* CoPtNi2 (P2/m): MACE-MPA-0 (machine-learned potential) (remark: without LO-TO splitting) maximum zone-center phonon frequency (no LO-TO splitting) 260 1/cm
* 3R-MoS2: PBE+D3(BJ) (remark: without LO-TO splitting) maximum zone-center phonon frequency (no LO-TO splitting) 463 1/cm [expt.: MoS2 (P63/mmc): highest zone-centre phonon = 470 cm⁻¹ (300 K, infrared reflectivity)]
* tetragonal YOBiS2 (P4/nmm, tetragonal): PBE+D3(BJ) (remark: without LO-TO splitting) maximum zone-center phonon frequency (no LO-TO splitting) 516 1/cm
* tetragonal BaCaSn2O6 (I-42m, tetragonal): rigid-ion Morse (force field) (remark: without LO-TO splitting) maximum zone-center phonon frequency (no LO-TO splitting) 842 1/cm
* hexagonal Cd3Al (P-6m2, hexagonal): PET-OMat-S (machine-learned potential) (remark: without LO-TO splitting) maximum zone-center phonon frequency (no LO-TO splitting) 154 1/cm
* SnF2Br2 (Cmmm), +1.2% biaxial strain in the (010) plane: r²SCAN+D3(BJ) (remark: without LO-TO splitting) maximum zone-center phonon frequency (no LO-TO splitting) 385 1/cm
* trigonal ordered ZnSe0.5Te0.5 (P3m1, trigonal): r2SCAN (remark: without LO-TO splitting) maximum zone-center phonon frequency (no LO-TO splitting) 210 1/cm
* orthorhombic SiHfS4 (Cmmm, orthorhombic): PET-OMAD-S (machine-learned potential) (remark: without LO-TO splitting) maximum zone-center phonon frequency (no LO-TO splitting) 463 1/cm
* rock-salt ZrN, +1.5% equibiaxial strain in (001): LDA (remark: without LO-TO splitting) maximum zone-center phonon frequency (no LO-TO splitting) 526 1/cm
* rhombohedral NaSc2FeO6 (R-3, rhombohedral): SevenNet-l3i5 (machine-learned potential) (remark: without LO-TO splitting) maximum zone-center phonon frequency (no LO-TO splitting) 579 1/cm
* monoclinic ordered Ga0.5Al0.5N (Cm, monoclinic): PBE (remark: without LO-TO splitting) maximum zone-center phonon frequency (no LO-TO splitting) 691 1/cm
* orthorhombic ordered Ta0.5Nb0.5P (Imm2, orthorhombic), +1% uniaxial deformation along [100]: PBEsol (remark: doubtful: the k-mesh, or the interpolation on it, may be too coarse; without LO-TO splitting) maximum zone-center phonon frequency (no LO-TO splitting) 399 1/cm